Nb₄Zr [C2/m] by GGA-PBEsol => lowest optical phonon at the zone centre (negative if imaginary) 58.06 cm⁻¹
ordered Ga₀.₇₅Al₀.₂₅N [P3m1] by mBJ => computed smallest direct gap 3.449 eV [experiment: Ga0.75Al0.25N (alloy, P63mc): band gap 3.95 eV (film, 106 nm, 300 K, spectroscopic ellipsometry)]
dicobalt silicide [Fm3̄m] by PBEsol+DMFT => largest lasting moment of a d shell in the paramagnet 0.258 μB, largest instantaneous moment of a d shell 1.384 μB, mass enhancement of the quasiparticles 1.514
Al₃Zn [C2/m] by HSE06 hybrid DFT => volume 16.1 Å³ per atom
CdSrO₂ [R3̄m] by HSE06 hybrid DFT (remark: doubtful) => hole mass (harmonic mean over directions) 0.961 m_e
AgCuGa2Se4 [I-42m] by GGA-PBEsol => volume 22.9 Å³ per atom
PtZr₂Si₂ [P4/mbm] by mBEEF => density of states within about 0.2 eV of the Fermi level 0.443 states/eV per atom
Au [Fm-3m] by r2SCAN meta-GGA => electron-phonon coupling constant λ 0.211, electrons' mean free path at 300 K 30.66 nm [experiment: electron–phonon coupling constant 0.13 (femtosecond pump-probe reflectivity)]
Ga3AlP4 [P-43m] by r2SCAN meta-GGA => computed smallest direct gap 1.946 eV
Be₄Cd₃S₆Se [R3m] by r2SCAN meta-GGA => lowest optical phonon at the zone centre (negative if imaginary) 31.29 cm⁻¹, mean electronic relative permittivity 5.368, long-wavelength refractive index (mean over directions) 2.317, birefringence (extraordinary less ordinary index) 0.107
GaAuS₂ [R3̄m] by DFT-LDA => computed band gap 0.45 eV
LaAgSSe [R-3m] by GGA-PBEsol (remark: doubtful: the cell is unstable against strain in DFT) => elastic constant C11 95.56 GPa, elastic constant C12 53.65 GPa, elastic constant C13 48.86 GPa, elastic constant C33 86.63 GPa, elastic constant C44 -27.86 GPa
ordered In₀.₆Al₀.₄P₀.₂As₀.₈ [R3m] by B3PW91 => computed band gap 1.55 eV
MoPAs [Cmc2₁], -2.25% equibiaxial strain in (001) by r2SCAN meta-GGA (remark: without LO-TO splitting) => highest zone-center phonon frequency 456 cm⁻¹
Sr3Lu4O9 [R32], on the lattice of Ba3Lu4O9 by GGA-PBEsol => computed smallest direct gap 2.893 eV
SnTaZrTe₆ [P3m1] by rVV10 => elastic constant C33 38.05 GPa, elastic constant C44 8.50 GPa, Poisson's ratio (Hill average) 0.302